Simulation summary

PdCoBr₄, 2D sheet, on the lattice of CoNiBr4 by DFT-PBEsol -> computed band-gap energy 0.00 eV
CoMn in P6̄m2, #187 by DFT (LDA) -> mean atomic volume 9.7 A^3/atom
SiGe₅N₈ in Pm, #6 by HSE06@PBE -> computed band-gap energy 4.04 eV
Cu₃IrTi₄ in P4/mmm, #123 by DFT-PBEsol -> mean atomic volume 14.1 A^3/atom
HfTaCSn in P3m1 by SevenNet-l3i5 (machine-learned potential) -> mean atomic volume 19.5 A^3/atom
HfTi7N4 in Imm2, +0.75% shear strain between [010] and [001] by PET-OMAD-S (machine-learned potential) -> strain energy -3.882 meV atom⁻¹, shearing stress -0.681 GPa
Sn₄SSeTe₂ in Pm, #6, +0.8% biaxial strain in the (001) plane by MACE-MPA-0 (machine-learned potential) (remark: doubtful: it relaxed to a cell whose proportions differ from the given one's by over 8%) -> mean atomic volume 31.2 A^3/atom
rutile GeO2 in P42/mnm, +6.75% shear strain between [100] and [001] by PET-MAD-S 1.6 (machine-learned potential) (remark: without LO-TO splitting) -> highest optical phonon frequency at Γ 847 1/cm; vs observed: unstrained GeO2 (rutile-type, P42/mnm): highest zone-centre phonon 873 cm⁻¹ (300 K, micro-Raman spectroscopy)